DFT results

[PET-OMat-S (machine-learned potential)] lanthanum orthoborate (Pnma), P = 3 GPa: volume per atom = 12.3 A^3/atom; vs expt.: LaBO3 (Pnma) at ambient pressure: volume 12.39 Å³/atom (296 K, diffraction)
[DFT-PBEsol] FeCoNi2 (Pmmm), -1% (001) biaxial strain: volume per atom = 10.4 A^3/atom
[SevenNet-0 (machine-learned potential)] In4YSc3N8 (P3m1), -2% (11-20) biaxial strain: volume per atom = 15.5 A^3/atom
[MACE-MPA-0 (machine-learned potential)] ScGa2AlO6 (P4/mmm): volume per atom = 12.1 A^3/atom
[DFT-PBE] SiGe7 (Amm2): volume per atom = 23.3 A^3/atom
[DFT-PBE] trigonal Cs3Sb2Br9 (P-3m1): volume per atom = 40.9 A^3/atom; vs expt.: volume 37.80 Å³/atom (diffraction)
[SevenNet-0 (machine-learned potential)] Sb2POBr (P4/nmm): volume per atom = 24.0 A^3/atom
[PBE+D3(BJ)] ordered W0.5Mo0.5S0.5Se1.5 (P3m1), -2.25% (0001) biaxial strain: volume per atom = 18.5 A^3/atom
[DFT-PBE] Co2Cu7P3 (P-3c1): volume per atom = 12.5 A^3/atom
[rigid-ion Morse (force field)] Sr2TiSnO6 (I4/m), +3% uniaxial strain along [001]: volume per atom = 12.9 A^3/atom
[revPBE] Cu2PF (P-4m2): volume per atom = 15.0 A^3/atom
[SevenNet-0+D3(BJ) (machine-learned potential)] Sc5InN6 (C2/m): volume per atom = 11.3 A^3/atom
[DFT (r2SCAN)] Zr2HfCN2 (P3m1): volume per atom = 12.2 A^3/atom
[DFT-PBEsol] ordered W0.25Mo0.75 (P2/m), -3% (001) biaxial strain: volume per atom = 15.0 A^3/atom
[PET-OMat-S (machine-learned potential)] ordered Sc0.25In0.25Al0.5N (P2/m), +2% (001) biaxial strain: volume per atom = 10.7 A^3/atom
[PET-OMat-S (machine-learned potential)] niobium metal (Im-3m): volume per atom = 18.3 A^3/atom; vs expt.: volume 18.07 Å³/atom (diffraction)